{"compound": "Ti6Ge2Si", "space_group": "P-62m", "method": "DFT (r2SCAN)", "interband ε2 (0.5 eV)": 46, "interband ε2 (0.75 eV)": 30, "interband ε2 (1 eV)": 35, "interband ε2 (1.25 eV)": 42, "interband ε2 (1.5 eV)": 33, "interband ε2 (2 eV)": 15}
{"compound": "Ru3Sn2S2", "space_group": "R-3m", "method": "DFT (r2SCAN)", "nearest neighbours (Ru–S) [Å]": 2.31, "nearest neighbours (Ru–Sn) [Å]": 2.77}
{"compound": "Fr2SeBr4", "space_group": "I4/mmm", "method": "r2SCAN+rVV10", "field gradient Vzz (Fr) [×10²¹ V/m²]": -10.2, "field gradient's asymmetry (Fr)": 0.00, "field gradient Vzz (Se) [×10²¹ V/m²]": -100, "field gradient's asymmetry (Se)": 0.00, "field gradient Vzz (Br) [×10²¹ V/m²]": 39.3, "field gradient's asymmetry (Br)": 0.01}
{"compound": "Ti2NiCu", "space_group": "P4/mmm", "method": "DFT (r2SCAN)", "plasma frequency [eV]": 3.69, "rms Fermi velocity [×10⁵ m/s]": 2.82, "resistivity times mean free path [×10⁻¹⁶ Ω m²]": 11.4, "lowest plasma frequency [eV]": 2.96, "highest plasma frequency [eV]": 4.01, "resistivity times mean free path along best axis [×10⁻¹⁶ Ω m²]": 9.75}
{"compound": "Sc2W3O12 (scandium tungstate)", "space_group": "P2/c", "method": "DFT (r2SCAN)", "volume [Å³ per atom]": 12.1, "experiment": "Sc2W3O12 (Pbcn): volume = 18.19 Å³/atom (150 K, diffraction)"}
{"compound": "Sr2MgIr4Ge3", "space_group": "P-4m2", "method": "DFT (r2SCAN)", "quadrupole coupling size (Mg) [MHz]": 1.40, "highest NQR line (Mg) [MHz]": 0.419}
{"compound": "Zn4GaAl5", "space_group": "C2/m", "method": "DFT (r2SCAN)", "nearest neighbours (Zn–Zn) [Å]": 2.64, "nearest neighbours (Al–Al) [Å]": 2.67, "nearest neighbours (Zn–Ga) [Å]": 2.70}
{"compound": "Ni6Cu5Si", "space_group": "Cmmm", "method": "DFT (r2SCAN)", "states at the Fermi level per eV per atom of its element (Ni 3d)": 0.35, "states at the Fermi level per eV per atom of its element (Cu 3d)": 0.11, "states at the Fermi level per eV per atom of its element (Si 3p)": 0.22}
{"compound": "C14H12CuN8S2", "space_group": "C2/c", "method": "r2SCAN+rVV10 shifted to the HSE06 gap", "onset of direct absorption at 1 per μm [eV]": 3.47, "calculated onset above band gap [eV]": 0.22, "onset of direct absorption at 10 per μm [eV]": 3.75, "direct absorption at 589 nm [per μm]": 0.00, "efficiency of an ideal solar cell 0.5 μm thick by direct absorption [%]": 1.2}
{"compound": "ordered Rb0.5Li0.5PbBr3", "space_group": "R3", "method": "r2SCAN + SOC", "valence spin splitting [meV]": 12, "valence spin splitting coefficient α [eV Å]": 0.29, "conduction spin splitting [meV]": 340, "conduction spin splitting coefficient α [eV Å]": 1.6}
{"compound": "SrAgGaF6", "space_group": "P-31c", "method": "DFT (r2SCAN)", "field gradient Vzz (Ga) [×10²¹ V/m²]": 1.73, "field gradient's asymmetry (Ga)": 0.00, "quadrupole coupling size (Ga) [MHz]": 7.14, "highest NQR line (Ga) [MHz]": 3.57, "field gradient Vzz (F) [×10²¹ V/m²]": 8.67, "field gradient's asymmetry (F)": 0.36}
{"compound": "Au2(Se2O5)(SeO3)2", "space_group": "C2/c", "method": "DFT (r2SCAN)", "distance to the next valence band [eV]": 0.00}
{"compound": "CaScGa", "space_group": "P4/nmm", "method": "DFT (r2SCAN)", "field gradient Vzz (Ca) [×10²¹ V/m²]": -0.56, "field gradient's asymmetry (Ca)": 0.00, "quadrupole coupling size (Ca) [MHz]": 0.551, "highest NQR line (Ca) [MHz]": 0.118, "field gradient Vzz (Sc) [×10²¹ V/m²]": 2.70, "field gradient's asymmetry (Sc)": 0.00}
{"compound": "Nb3AuZn", "space_group": "P213", "method": "DFT (r2SCAN)", "absorption of a small sphere in water (400 to 700 nm) [μm²/μm³]": 11, "absorption of a small sphere in water (700 to 1350 nm) [μm²/μm³]": 3.2}
{"compound": "La3IrC4", "space_group": "C2/m", "method": "DFT (r2SCAN)", "states at Fermi level with spin-orbit coupling [per eV per atom]": 0.20, "cohesive energy with spin-orbit coupling [eV/atom]": 6.48}
{"compound": "LaRh5", "space_group": "Imma", "method": "DFT (r2SCAN)", "electrons per atom (filled shells, La 5d)": 2.0, "band centre from the Fermi level (filled shells, La 5d) [eV]": -2.58, "electrons per atom (filled shells, La 4f)": 0.2, "band centre from the Fermi level (filled shells, La 4f) [eV]": -1.75, "electrons per atom (filled shells, Rh 4d)": 8.2, "band centre from the Fermi level (filled shells, Rh 4d) [eV]": -2.56}
{"compound": "Cs4AtCl3", "space_group": "Cmmm", "method": "r2SCAN+rVV10", "energy above hull [meV/atom]": 67, "density [g/cm³]": 3.83, "formation energy with spin-orbit coupling [eV/atom]": -2.065}
{"compound": "Cu3V4O12", "space_group": "Im-3", "method": "r2SCAN+U", "colour CIELAB (L*)": 66, "colour CIELAB (a*)": 0.00, "colour CIELAB (b*)": 0.00, "colour CIELAB (C*)": 0.00}
{"compound": "BiSbCl6", "space_group": "P1", "method": "r2SCAN+rVV10", "field gradient Vzz (Bi) [×10²¹ V/m²]": -20.9, "field gradient's asymmetry (Bi)": 0.34, "quadrupole coupling size (Bi) [MHz]": 214, "highest NQR line (Bi) [MHz]": 35.2, "field gradient Vzz (Sb) [×10²¹ V/m²]": -23.0, "field gradient's asymmetry (Sb)": 0.35}
{"compound": "Fr2Ga2As2O", "space_group": "C2/m", "method": "r2SCAN+rVV10", "distance to the next valence band [eV]": 0.00}
{"compound": "CuCr2PuO8", "space_group": "Cmmm", "method": "hybrid DFT (HSE06)", "calculated band gap [eV]": 0.82}
{"compound": "C16H28MnN10O10", "space_group": "P-1", "method": "r2SCAN+rVV10", "energy above hull [meV/atom]": 193, "cohesive energy [eV/atom]": 4.57, "density [g/cm³]": 1.63}
{"compound": "Ti3O3N2", "space_group": "Cm", "method": "hybrid DFT (HSE06)", "calculated least direct gap [eV]": 3.06, "calculated band gap with spin-orbit coupling [eV]": 2.98}
{"compound": "Ra2PtCmO6", "space_group": "Fm-3m", "method": "DFT (r2SCAN)", "mean Bader basin volume (Ra) [Å³]": 25.3, "mean Bader basin volume (Pt) [Å³]": 11.9, "mean Bader basin volume (Cm) [Å³]": 15.5, "mean Bader basin volume (O) [Å³]": 12.9}
{"compound": "Sc6SnSe5", "space_group": "C2/m", "method": "DFT (r2SCAN)", "calculated band gap with spin-orbit coupling [eV]": 0.00}
{"compound": "Co3Al9Si", "space_group": "P63/mmc", "method": "DFT (r2SCAN)", "interband ε2 (0.5 eV)": 72, "interband ε2 (0.75 eV)": 60, "interband ε2 (1 eV)": 54, "interband ε2 (1.25 eV)": 44, "interband ε2 (1.5 eV)": 39, "interband ε2 (2 eV)": 28}
{"compound": "Sc4FeGa12", "space_group": "Im-3m", "method": "DFT (r2SCAN)", "electrons per atom (filled shells, Sc 3d)": 2.0, "band centre from the Fermi level (filled shells, Sc 3d) [eV]": -2.27, "electrons per atom (filled shells, Fe 3d)": 6.9, "band centre from the Fermi level (filled shells, Fe 3d) [eV]": -2.59, "electrons per atom (filled shells, Ga 4s)": 1.1, "band centre from the Fermi level (filled shells, Ga 4s) [eV]": -6.59}
{"compound": "TiAl2Ge", "space_group": "I4/mmm", "method": "DFT (r2SCAN)", "permittivity at 633 nm (ε1)": 8.8, "permittivity at 633 nm (ε2)": 37}
{"compound": "Rh6In2Sn3B2", "space_group": "P-62m", "method": "DFT (r2SCAN)", "absorption of a small sphere in water (400 to 700 nm) [μm²/μm³]": 16, "absorption of a small sphere in water (700 to 1350 nm) [μm²/μm³]": 5.7}
{"compound": "Ti8FeNi3", "space_group": "P4/mmm", "method": "DFT (r2SCAN)", "interband ε2 (3 eV)": 17, "interband ε2 (5 eV)": 9.2}
{"compound": "Hf2NbGa", "space_group": "P4/mmm", "method": "DFT (r2SCAN)", "permittivity at 633 nm (ε1)": 2.3, "permittivity at 633 nm (ε2)": 19}
{"compound": "Na2TlNpS4", "space_group": "P2/m", "method": "DFT (r2SCAN)", "nearest neighbours (Np–S) [Å]": 2.55, "nearest neighbours (Na–S) [Å]": 2.84, "nearest neighbours (Tl–S) [Å]": 2.98}